| Compound | Symmetry | System | experiment | Functional | Remark | Result |
|---|---|---|---|---|---|---|
| tetragonal Cu2SiO4 | I4_1/amd, tetragonal | +1.5% uniaxial strain along [001] | - | PBEsol | - | lattice constant a 5.385 Å; lattice constant c 10.30 Å; density 4.874 g/cm³; mean distance to the nearest neighbour 1.726 Å; shortest distance from O to its first shell of neighbours 1.647 Å; longest distance from O to its first shell of neighbours 1.647 Å |
| monoclinic Ti3Nb2Ru5 | P2/m, monoclinic | - | - | MACE-MPA-0 (machine-learned potential) | - | lowest optical phonon at the zone centre (negative if imaginary) 85.17 cm⁻¹ |
| In2Hf2O7 | C2/m | - | - | LDA | - | calculated band gap 2.53 eV |
| cubic GeCoSi | F-43m, cubic | - | - | PBEsol | - | density 6.555 g/cm³; mean distance to the nearest neighbour 2.359 Å; lattice constant a 5.449 Å; mean distance from the Ge site to its 4 nearest neighbours 2.359 Å |
| rhombohedral GaAlAsSb | R3m, rhombohedral | - | - | r2SCAN | doubtful: it includes the strain energy of another functional's geometry | formation energy -0.38 eV per atom |
| TaVS5 | I4mm | - | - | SevenNet-l3i5 (machine-learned potential) | - | volume 31.9 Å³ per atom |
| PbO (lead monoxide) | - | 2D form, +1% biaxial strain in its plane | - | PBE | - | lowest optical phonon at the zone centre (negative if imaginary) 75.08 cm⁻¹ |
| trigonal BeZn3S4 | P3m1, trigonal | +1% biaxial strain in the (11-20) plane | - | PBE0@PBE | - | calculated band gap 4.41 eV |
| A15 Cr3Ge | - | - | - | r2SCAN | - | density of states within about 0.2 eV of the Fermi level 0.748 states/eV per atom |
| monoclinic Ag3Cu5O4 | Cm, monoclinic | - | - | PBEsol | - | hole mass (harmonic mean over directions) 0.649 m_e |
| trigonal Ru2Pt | P-3m1, trigonal | - | - | PBE | - | density of states within about 0.2 eV of the Fermi level 1.061 states/eV per atom; mean Fermi velocity 5.107 10⁵ m/s; Drude plasma energy (mean over directions) 7.845 eV; Drude plasma energy (in the basal plane) 8.617 eV; resistivity times mean free path, ρλ (mean over directions) 4.739 10⁻¹⁶ Ω m²; resistivity times mean free path, ρλ (in the basal plane) 3.904 10⁻¹⁶ Ω m² |
| Co2Cr3NiO8 | R-3m | - | - | PBE+U | - | largest spin moment on one atom 2.880 μB |
| rutile GeO2 | P42/mnm | - | band gap = 4.68 eV (rutile) | GW (G0W0@PBEsol) | - | calculated smallest direct gap 3.669 eV |
| CuAu-ordered copper indium diselenide | - | +3% uniaxial strain along [001], other dimensions held | unstrained CuInSe2 (phase not stated): band gap = 1.04 eV (bulk material) | PBE | - | calculated band gap 0.00 eV |
| 2H-aluminum nitride | - | +1.2% shear strain between [0001] and [11-20] | - | LDA | - | mean electron effective mass 0.32 electron masses |
| rhombohedral InAlPSb | R3m, rhombohedral | +2% biaxial strain in the (0001) plane | - | r²SCAN+D3(BJ) | - | energy relative to the unstrained cell 8.724 meV/atom; mean in-plane stress, positive in tension 2.543 GPa |
| tetragonal Ca2ScTaO6 | I4/m, tetragonal | - | - | PBE | - | density 5.268 g/cm³; mean distance to the nearest neighbour 2.098 Å; lattice constant a 5.593 Å; lattice constant c 8.102 Å; mean distance from the Sc site to its 6 nearest neighbours 2.093 Å |
| rhombohedral CoO (cobalt monoxide) | R-3m, rhombohedral | - | CoO (NaCl type): ordered moment = 3.8 μB (for Co, low temperature, type 2 structure, moment 11.5 deg from [001], neutron diffraction) | PBE | - | density of states within about 0.4 eV of the Fermi level 0.861 states/eV per atom; largest spin moment on one atom 2.340 μB |
| orthorhombic TaNiSi2 | Pmn2_1, orthorhombic | on the lattice of HfNiSi2 | - | LDA (VWN) | doubtful: a control may not isolate what it is meant to, or may not be quite as described | density of states within about 0.2 eV of the Fermi level 0.518 states/eV per atom |
| hexagonal Rb4PBr | P-6m2, hexagonal | - | - | r2SCAN | - | calculated smallest direct gap 0.641 eV |
| cubic Al3In | Pm-3m, cubic | +1.5% biaxial strain in the (111) plane | - | PBE | without LO-TO splitting | highest zone-center phonon frequency 235 cm⁻¹ |
| tetragonal Ge9Si | I-4m2, tetragonal | - | - | r²SCAN+rVV10 | doubtful | mean electron effective mass 0.13 electron masses |
| Sn2SeTe | - | sheet, +1% biaxial strain in its plane | - | r2SCAN | doubtful: the k-points may have missed a band edge, or a crossing of bands | hole mass (harmonic mean over directions) 0.097 m_e |
| monoclinic La3YO6 | Pm, monoclinic | -0.5% biaxial strain in the (001) plane | - | BLYP | - | energy relative to the unstrained cell 0.211 meV/atom; mean in-plane stress, positive in tension -0.417 GPa |
| HfSTe | - | 2D form | - | PBE | - | density of states within about 0.2 eV of the Fermi level 0.237 states/eV per atom |
| orthorhombic TiPdSi2 | Pmc2_1, orthorhombic | -2.4% uniaxial strain along [001] | - | PBE | - | volume 14.9 Å³ per atom |
| rhombohedral BFO | R3c, rhombohedral | +1.5% biaxial strain in the (0001) plane | unstrained BiFeO3 (R3c): volume = 12.47 Å³/atom (295 K, diffraction) | CHGNet 0.3.0 (machine-learned potential) | - | volume 13.1 Å³ per atom |
| InGaN2 | R3m | at 1 GPa | In0.5Ga0.5N (alloy, wurtzite, P63mc): band gap = 1.75 eV (film, 295 K, optical absorption) | LDA | - | calculated smallest direct gap 0.299 eV |
| 24R-silicon carbide | - | -2.4% biaxial strain in the (0001) plane | unstrained SiC (24-layer polytype, R3m): volume = 10.37 Å³/atom (diffraction) | MEAM (force field) | - | volume 10.0 Å³ per atom |
| rhombohedral Li4FeCo3O8 | R-3m, rhombohedral | - | - | LDA | - | largest spin moment on one atom 1.023 μB |
| orthorhombic Fe2Co3Ni3 | Pmc2_1, orthorhombic | - | - | MACE-MPA-0 (machine-learned potential) | - | formation energy -0.04 eV per atom |
| orthorhombic In2TeS | Ama2, orthorhombic | at 4 GPa | - | LDA | - | volume 24.0 Å³ per atom |